Calculated properties

Calculations on the hafnium nickel zinc antimonide HfNi2ZnSb2 in R3m with r²SCAN yield a volume of 18.0 Å³/atom. With r2SCAN+D4, we obtain for Cl8O7 in P1 a volume of 20.2 Å³/atom. With r2SCAN0, we obtain for the scandium indium fluoride ScInF6 in I4/m a volume of 16.3 Å³/atom. Calculations on the lanthanum nickel boride LaNi2B2 in C2/c with r²SCAN yield a volume of 13.1 Å³/atom. Calculations on perovskite ErGaO3 with GGA-PBE yield a volume of 11.2 Å³/atom. Calculations on RbTe in P-62m with r2SCAN+rVV10 yield a volume of 46.6 Å³/atom. With r²SCAN, we obtain for the lithium barium bromide LiBaBr3 in Cmcm a volume of 29.2 Å³/atom. With r²SCAN, we obtain for Al2PbAs2S in P63mc a volume of 24.3 Å³/atom. With r2SCAN+rVV10, we obtain for 1T-zirconium(IV) sulfide a volume of 22.8 Å³/atom. Calculations on NpPdPb in P63/mmc with GGA-PBE yield a volume of 22.0 Å³/atom. With r²SCAN, we obtain for ScAgSn intermetallic in P63mc a volume of 21.5 Å³/atom. In experiments on ScAgSn (P-62m), the volume is 20.94 Å³/atom (293 K, diffraction). With r²SCAN, we obtain for the lutetium iridium germanide Lu4Ir7Ge6 in Im-3m a volume of 16.6 Å³/atom.